Simulation summary

An ultrathin sheet of gallium(II) sulfide was studied in HSE06, where its electron affinity equals 3.52 eV.
Within PW91+U, LaTiO$_2$S [P4/mmm, no. 123] is found to have a mean atomic volume of 15.7 Å3/atom.
Within PBEsol, boron arsenide [F-43m, no. 216] (same cell size and shape as BP) is found to have a calculated bandgap of 0.90 eV. When unstrained BAs (cubic (zinc blende), F-43m) is measured, the band gap is 1.82 eV (single crystal, 300 K, UV-visible absorption).
ZrWS$_3$Te [P3m1, no. 156] was studied in PBE+D3(BJ), where its electronic DOS in a window of about ±0.2 eV centered on the Fermi energy equals 0.607 states/eV per atom.
Within r²SCAN+D3(BJ), antifluorite K2Se [Fm-3m] (remark: without LO-TO splitting) is found to have a highest optical phonon frequency at Γ of 132 1/cm.
ordered Sn$_{0.5}$Ge$_{0.5}$O$_2$ [Cmmm, no. 65] was studied in PBEsol (remark: doubtful), where its static dielectric constant equals 13.6.
CoAl$_7$ [Pmmm, no. 47] (+1% (001) biaxial strain) was studied in SevenNet-l3i5 (machine-learned potential) (remark: doubtful: it relaxed to a cell whose proportions differ from the given one's by over 8%), where its mean atomic volume equals 15.1 Å3/atom.
Within PET-MAD-S 1.6 (machine-learned potential), KCaCO$_3$F [P-6m2, no. 187] is found to have a mean atomic volume of 14.2 Å3/atom. As measured, it has a volume of 14.32 Å³/atom (293 K, diffraction).
Within LAK, ordered Zr$_{0.25}$Hf$_{0.75}$O$_2$ [Immm, no. 71] (same cell size and shape as ZrTi$_3$O$_8$) is found to have a hole conductivity effective mass (directional harmonic mean) of 1.848 m₀.
Hg2SSe [Cm] (+2.4% biaxial strain in the (010) plane) was studied in PBEsol, where its E$_{strained}$ − E$_{unstrained}$ equals 6.978 meV/atom and its average of the two in-plane principal stresses (tension taken as positive) equals 1.750 GPa.
ordered W$_{0.25}$Mo$_{0.75}$S$_2$ [Pmm2, no. 25] (+2% (010) biaxial strain) was studied in r²SCAN+rVV10, where its mean atomic volume equals 18.7 Å3/atom.
CdI2-type magnesium iodide (+2.4% (0001) biaxial strain) was studied in vdW-DF2, where its hole conductivity effective mass (directional harmonic mean) equals 0.599 m₀, its E$_{strained}$ − E$_{unstrained}$ equals 6.703 meV/atom and its average of the two in-plane principal stresses (tension taken as positive) equals 1.224 GPa.
TiAl3-type TaGa$_3$ (+2% (001) biaxial strain) was studied in PBE, where its mean atomic volume equals 16.6 Å3/atom. Measurements on unstrained TaGa3 (I4/mmm) find a volume of 16.05 Å³/atom (diffraction).
Within HSE06, spinel AlV$_2$O$_4$ [Fd-3m, no. 227] (relaxed from Fd-3m) is found to have a magnetic moment per atom of 0.71 μB/atom.
In$_3$P$_2$As [I-4m2, no. 119] was studied in GFN1-xTB (tight binding), where its mean atomic volume equals 27.0 Å3/atom.
Within r2SCAN, Mg2LiGe [F-43m] is found to have a formation energy of -0.12 eV/atom.